LaMn4Al8 (space group No. 139)
functional: r²SCAN
largest atomic moment: 2.96 μB
magnetisation: 0.00 T
size of the spin polarisation at Fermi level: 0.0 %
lead of parallel spins over the best other order: -10 meV per magnetic atom

Cs4KCo2F12 (space group No. 123)
functional: r2SCAN+U
remark: the magnetic order is undecided
largest atomic moment: 3.12 μB
magnetisation: 0.16 T
lead of parallel spins over the best other order: 0.0 meV per magnetic atom

Ni4MnS4 (space group No. 111)
functional: r2SCAN+rVV10
largest atomic moment: 3.49 μB
magnetisation: 0.08 T
size of the spin polarisation at Fermi level: 99 %
lead of parallel spins over the best other order: 77 meV per magnetic atom

CaMn2Ge2 (space group No. 139)
functional: r²SCAN
largest atomic moment: 3.68 μB
magnetisation: 0.00 T
size of the spin polarisation at Fermi level: 0.0 %
lead of parallel spins over the best other order: -186 meV per magnetic atom
measured: ordered moment = 2.7 μB (for Mn, 2 K, neutron diffraction)

SrCu3Mn4O12 (space group No. 204)
functional: r²SCAN
largest atomic moment: 2.44 μB
magnetisation: 0.56 T
lead of parallel spins over the best other order: 14 meV per magnetic atom

MnSbF8 (space group C2)
functional: r2SCANh
largest atomic moment: 3.12 μB
magnetisation: 0.00 T
lead of parallel spins over the best other order: -1 meV per magnetic atom

Rb5GdS4 (space group No. 59)
functional: PBE
largest atomic moment: 6.90 μB
magnetisation: 0.20 T
lead of parallel spins over the best other order: 0.0 meV per magnetic atom

KCrO2 (space group P63/mmc)
functional: r²SCAN
largest atomic moment: 2.44 μB
magnetisation: 0.00 T
lead of parallel spins over the best other order: -12 meV per magnetic atom

Nb4VS8 (space group No. 194)
functional: PBEsol
remark: the magnetic order is undecided
largest atomic moment: 1.40 μB
magnetisation: 0.08 T
size of the spin polarisation at Fermi level: 33 %
lead of parallel spins over the best other order: 1 meV per magnetic atom

KFe2Se2 (space group No. 12)
functional: r²SCAN
largest atomic moment: 3.04 μB
magnetisation: 0.00 T
size of the spin polarisation at Fermi level: 0.0 %

LuCr2VS6 (space group R-3)
functional: r2SCAN+rVV10
largest atomic moment: 2.78 μB
magnetisation: 0.49 T
lead of parallel spins over the best other order: 11 meV per magnetic atom

double perovskite Sr2CaReO6
functional: r²SCAN
remark: the magnetic order is undecided
largest atomic moment: 0.43 μB
magnetisation: 0.08 T
size of the spin polarisation at Fermi level: 100 %
lead of parallel spins over the best other order: 2 meV per magnetic atom